- Cu2 Se4 Sn1 Zn1 in Ama2, #40: DFT (LDA) volume 22 Å³/atom; vs experiment: Cu2 Se4 Sn1 Zn1 (I-42m): volume = 22.93 Å³/atom (diffraction)
- O3 Pb1 Ti1 in Amm2, #38: DFT-PBE volume 13 Å³/atom; vs experiment: O3 Pb1 Ti1 (P4mm): volume = 12.68 Å³/atom (298 K, diffraction)
- GaAl5As6 in Cm, +1% uniaxial strain along [100]: PET-OMAD-S (machine-learned potential) volume 23 Å³/atom
- Co1 Ni1 in P4/mmm, #123, (001) in-plane biaxial strain of +1.5%: DFT-PBEsol volume 10 Å³/atom